Calculated properties

* tetragonal PdS: r2SCAN with the gap of HSE06, with independent particles extinction coefficient k of the film at 365 nm 2.27, film n at 365 nm 3.27
* GeSi$_7$ in P$\bar{4}$3m: DFT-r2SCAN enthalpy of formation 0.00 eV per atom
* alpha-Pt$_2$Si: DFT-r2SCAN charge-current spin polarization P$_j$ (majority spin positive) 0.00 %, minimum directional plasma frequency 6.21 eV, maximum directional plasma frequency ω$_p$,max 9.22 eV, resistivity × mean free path (ρλ) 10.9 10⁻¹⁶ Ω m², ρλ figure of merit along the optimum axis 6.4 10⁻¹⁶ Ω m², ρλ along the worst axis 16.9 10⁻¹⁶ Ω m²
* rock-salt YSe in Fm$\bar{3}$m: DFT-r2SCAN volume per atom 23.9 A^3/atom [experiment: volume 23.19 Å³/atom (diffraction)]
* CaNi$_2$Ge$_2$(001) surface in I4/mmm, NSP calculation: DFT-r2SCAN γ$_{surf}$ 1.19 J m-2
* Cu$_3$TaTe$_2$Se$_2$ in Cmm2, temperature: 300: DFT-PBEsol κ$_{lat}$,c (300 K, BTE, PBEsol) 4.39 W m-1 K-1
* Zr$_8$Sn$_4$CN$_3$ in P$\bar{3}$m1: DFT-r2SCAN ρ(300 K) 21.4 micro-ohm cm
* LiRuO$_2$ in C2/m: DFT-r2SCAN volume per atom 9.2 A^3/atom
* Fe$_{13}$Ge$_3$ in Pm$\bar{3}$m: DFT-r2SCAN total magnetic moment per atom 2.09 μB per atom
* TlBaIO$_6$ in P312: DFT-HSE06 total magnetic moment per atom 0.00 μB per atom
* BaPd$_2$SnAs in I4/mmm: phonons alone in r2SCAN, at 300 K electron λ$_{mfp}$ (300 K, r2SCAN) 7.9 nm
* chrysoberyl (BeAl$_2$O$_4$): DFT-r2SCAN maximum directional lattice thermal conductivity at 300 K from the Boltzmann transport equation with r2SCAN 34.40 W m-1 K-1, lattice thermal conductivity enhancement on isotopic purification at 300 K (r2SCAN) 0.55 %